[DFT-PBE] PdP2O6 (space group Pmna): density = 3.36 g/cm³, energy above competing phases = -55 meV/atom, cohesive energy = 4.96 eV/atom
[DFT (r2SCAN)] Co5NiPt2 (space group Amm2): magnetic moment = 1.42 μB/atom
[DFT (r2SCAN)] Li3OsO4 (space group I4/mmm): magnetic moment = 0.00 μB/atom
[G0W0@r²SCAN] LiSiBO4 (space group I-4): computed excess of the least direct gap over the band gap by G0W0, before the exciton = 0.55 eV
[DFT (r2SCAN)] Mn4CoNiPt2 (space group P4/mmm): formation energy = -0.47 eV/atom
[r²SCANh] LiMg2AlS4 (space group Pmn21): magnetic moment = 0.00 μB/atom
[DFT (r2SCAN)] covellite copper(II) sulfide (space group P63/mmc): formation energy = -0.28 eV/atom [experiment: formation enthalpy -53.1 kJ/mol, or -0.275 eV/atom (covellite, 298.15 K)]
[r²SCAN+rVV10] KTbTe2 (space group R-3m) (remark: 4f levels left out): computed band gap = 1.55 eV
[hybrid DFT (HSE06)] CsCuF3 (space group I4/mcm): volume = 17.1 Å³/atom
[r²SCAN+D4] β-arsenic telluride (space group R-3m): formation energy = 0.02 eV/atom [experiment: As2Te3 (monoclinic, C2/m): formation enthalpy -37.7 kJ/mol (298.15 K)]
[r²SCAN+U] CoAsO4 (space group I-4): formation energy = -1.23 eV/atom
[r²SCAN+U+rVV10] Ti2BrCl3 (space group Ima2): largest altermagnetic splitting = 0.18 eV, mean altermagnetic splitting = 0.027 eV, lead of the best altermagnetic order over the best other = 1.7 meV per magnetic atom
[DFT-PBE] Sn2SeS (space group Pmc21): formation energy = -0.44 eV/atom
[r²SCAN+U] MnAl2SiO6 (space group C2): magnetic moment = 0.00 μB/atom
[DFT (r2SCAN)] FeBeSi (space group P4/nmm): volume = 9.9 Å³/atom
[r²SCAN+rVV10] CaIn2Bi2 (space group P63/mmc): density = 6.77 g/cm³, energy above competing phases = 2 meV/atom, cohesive energy = 2.94 eV/atom, states at Fermi level = 0.05 per eV per atom
[DFT (r2SCAN)] HfZrO4 (space group I-4m2): computed band gap = 4.64 eV
[DFT (r2SCAN)] TaOs2B6 (space group Cmcm), nonmagnetic calculation: shear modulus = 249 GPa, Young's modulus = 593 GPa
[DFT (r2SCAN)] ScPdZn (space group Cmcm): magnetic moment = 0.00 μB/atom
[DFT-PBE] BaAu2 (space group P6/mmm): bulk modulus = 45 GPa
[DFT (r2SCAN)] K2Pd3S4 (space group Fddd): density = 4.13 g/cm³, energy above competing phases = -33 meV/atom, cohesive energy = 3.71 eV/atom
[the free ion's multiplets] Ba2EuTaO6 (space group R-3): free f ion's effective moment at 300 K = 3.1 μB
[DFT-PBE] sodium iodide (space group Fm-3m): volume = 34.9 Å³/atom [experiment: volume 33.90 Å³/atom (diffraction)]
[DFT-PBE] Zn4N2ICl (space group Pc): density = 4.87 g/cm³, energy above competing phases = 18 meV/atom, cohesive energy = 2.56 eV/atom